According to HSE06+D3(BJ), C25H20BrNO3 (#1) has a computed min. direct gap of 4.238 eV. According to GW (G0W0@PBE), HfSiO4 (#216) (uniaxial strain ∥ [110]: -2.4%) has a computed min. direct gap of 7.007 eV. At the PBEsol+D3(BJ) level, GaAl5SbAs5 (Pmm2) (+4.5% shear strain between [100] and [010]) shows a computed min. direct gap of 0.830 eV. At the r2SCAN meta-GGA level, ZnGeO3 ilmenite ((11-20) in-plane biaxial strain of -2.25%, no out-of-plane cell relaxation) shows a computed min. direct gap of 3.599 eV. At the vdW-DF level, Ga6Al2Se5S3 (#156) (pressurized to 1 GPa) shows a computed min. direct gap of 1.618 eV. According to HSE06 hybrid DFT, Cd2SiO4 (#55) has a computed min. direct gap of 2.623 eV. According to DD-RSH-CAM, C20H8N2S4 (#14) has a computed min. direct gap of 3.625 eV. At the HSE06 hybrid DFT level, ordered Hf0.75Ti0.25O2 (#166) (pressurized to 16 GPa) shows a computed min. direct gap of 3.851 eV. In experiments on unstrained Na6CdS4 (P63mc), the band gap is 2.92 eV (diffuse reflectance). According to HSE06 hybrid DFT, Na6CdS4 (#186) (with the lattice vectors of Na6FeS4) has a computed min. direct gap of 3.257 eV. According to DD-r2SCANH, RuO4 (#15) (+1% equibiaxial strain in (001)) has a computed min. direct gap of 4.816 eV. Experimentally, unstrained K3Li2Nb5O15 (P4bm) has a band gap of 3.2 eV (298 K). At the HISS level, K3Li2Nb5O15 (#127) ((110) in-plane biaxial strain of +3%, no out-of-plane cell relaxation) shows a computed min. direct gap of 4.106 eV. At the N12-SX level, Ga2Al2NAs3 (#115) ((001) in-plane biaxial strain of +2.25%, no out-of-plane cell relaxation) shows a computed min. direct gap of 1.296 eV and a 50th-percentile optical transition energy of 5.208 eV. At the HSE06 hybrid DFT level, Ba3SnTe4 (#25) shows a computed min. direct gap of 1.515 eV. At the WC level, Sr2SiCN4 (C2/m) (-0.8% biaxial strain in the (001) plane) shows a computed min. direct gap of 1.557 eV. According to PBE0, Ag3PO4 (#218) (+0.75% equibiaxial strain in (001)) has a computed min. direct gap of 2.629 eV and a 50th-percentile optical transition energy of 10.95 eV. At the DFT (PBEsol) level, Ca2AlGaSn2H2 (#156) shows a computed min. direct gap of 0.980 eV.